DFT results

DFT-LDA gives Sn₂SSe (No. 166) ((10-10) in-plane biaxial strain of -1%) a ΔE vs. the undeformed cell of 1.343 meV atom⁻¹ and an average in-plane normal stress (+ tensile, − compressive) of -0.833 GPa.

r2SCAN meta-GGA gives AlInAu₃La (No. 10) a theoretical band gap of 0.0 eV.

GGA-PBEsol gives GePbCSn (No. 156) a near-Fermi-level density of states (DOS, window half-width ≈ 0.2 eV) of 0.311 states/eV per atom.

rev-vdW-DF2 predicts that PtSi₄C₄Sn (No. 160) has a mean atomic volume of 12 Å^3/atom.

GGA-PBE predicts that Mg₄MnS₅ (No. 156) has a maximum local spin moment of 4.169 μB and a reciprocal of the direction-averaged inverse hole effective mass of 0.626 m0.

GGA-PBEsol gives FePt (No. 166) a near-Fermi-level density of states (DOS, window half-width ≈ 0.2 eV) of 0.755 states/eV per atom, an average band velocity magnitude at E_F of 4.479 10⁵ m/s, a spin polarization ratio near the Fermi energy of -50.06 % and a maximum local spin moment of 2.831 μB. As measured, FePt (CuAuI type, P4/mmm) has an ordered moment of 2.8 μB (for Fe, 300 K, ordered, moment parallel to c, neutron diffraction).

AM05 gives Ge₃SiO₈ (No. 65) (+1.5% (100) biaxial strain, out-of-plane dimension fixed) a reciprocal of the direction-averaged inverse hole effective mass of 1.355 m0.

GGA-PBE gives ZrAs (P63/mmc) (started as wurtzite) a heat of formation of -0.9 eV per atom.

r2SCAN meta-GGA predicts that CsCl-type ruthenium monoaluminide has a near-Fermi-level density of states (DOS, window half-width ≈ 0.2 eV) of 0.759 states/eV per atom, an average band velocity magnitude at E_F of 5.806 10⁵ m/s, a Drude ħω_p (rms average over x, y and z) of 8.020 eV and a direction-averaged ρλ of 5.545 10⁻¹⁶ Ω m².

GW (G₀W₀@PBE) gives CuAu-ordered InAlAs₂ (No. 115) a theoretical minimum direct energy gap of 1.195 eV.

SCAN predicts that InAlCdO4 (R3m) has a reciprocal of the direction-averaged inverse hole effective mass of 2.664 m0.

GGA-PBE predicts that rock salt magnesium sulphide (No. 225) has a mean atomic volume of 18 Å^3/atom. Experimentally, it has a volume of 17.61 Å³/atom (diffraction).

PET-OMat-S (machine-learned potential) gives tetragonal PbTiO3 (P4mm) (+0.8% uniaxial strain along [001]) a mean atomic volume of 14 Å^3/atom. When unstrained PbTiO3 (P4mm) is measured, the volume is 12.63 Å³/atom (diffraction).

GGA-PBE gives Ni₂SiGe₂ (No. 194) a magnetic moment per atom of 0.0 μ_B/atom.

GGA-PBE gives WMoO₆ (No. 99) (-3.6% strain applied along the [110] axis) a mean atomic volume of 14 Å^3/atom.

GGA-PBEsol gives AlGa₇P₈ (No. 115) a theoretical band gap of 1.4 eV.